Computed values

When Fe2Co7Pt3 (space group Cm) (-2% biaxial strain in the (001) plane) is calculated with PET-OMat-S (machine-learned potential), the average volume per atom is 12 Å3/atom.

When LiCo$_2$Si (space group Fm$\bar{3}$m, cubic) is calculated with GGA-PBEsol, the computed electronic band gap is 0.0 eV.

When ordered SnS$_{1.5}$Se$_{0.5}$ (space group P3m1, trigonal) ((0001) plane strained biaxially by +2%) is calculated with r²SCAN+D3(BJ), the energy relative to the unstrained structure is 8.439 meV per atom and the avg. in-plane stress (+ = tension) is 2.821 GPa.

When Cd$_2$Hg$_2$S$_3$Se (space group Pm, monoclinic) ((010) plane strained biaxially by -2.25%) is calculated with PBEsol0, the computed electronic band gap is 1.5 eV.

We ran GW (G0W0 from r²SCAN) on Zn$_4$S$_2$SeTe (space group Pm, monoclinic) and found that its computed minimum direct band gap is 1.904 eV.

When PdS (space group P63/mmc) (+2% biaxial strain in the (0001) plane, other dimensions held) is calculated with r2SCAN meta-GGA, the lowest ω$_{opt}$(Γ) (< 0 if imaginary) is 71.52 1/cm.

We ran r2SCAN meta-GGA on Fe$_3$GaZn$_2$ (space group P4/mmm, tetragonal) and found that its lowest ω$_{opt}$(Γ) (< 0 if imaginary) is 115.9 1/cm.

We ran r2SCAN meta-GGA on GaAsS4 (space group I-4, #82) and found that its computed electronic band gap is 2.1 eV.

When C20H14N2 (space group P-1) (at 2 GPa) is calculated with rVV10 (remark: doubtful: the cell isn't fully relaxed), the computed electronic band gap is 1.8 eV.

We ran HSE06 hybrid DFT on Hf$_5$Au$_3$ (space group P4/mmm, tetragonal) and found that its average volume per atom is 20 Å3/atom.

In the lab, unstrained CHN5O3 (Cc) shows a volume of 11.22 Å³/atom (173 K, diffraction). When CHN5O3 (space group Cc) (-2.4% uniaxial strain along [001]) is calculated with HSE06+D3 (remark: doubtful: two programs disagree under rVV10), the average volume per atom is 11 Å3/atom.

When germanium disulphide (space group P4$_2$/nmc, tetragonal) (under 3 GPa) is calculated with rVV10 (remark: doubtful), the harmonic average of the effective mass of holes over crystal directions is 1.270 m_0.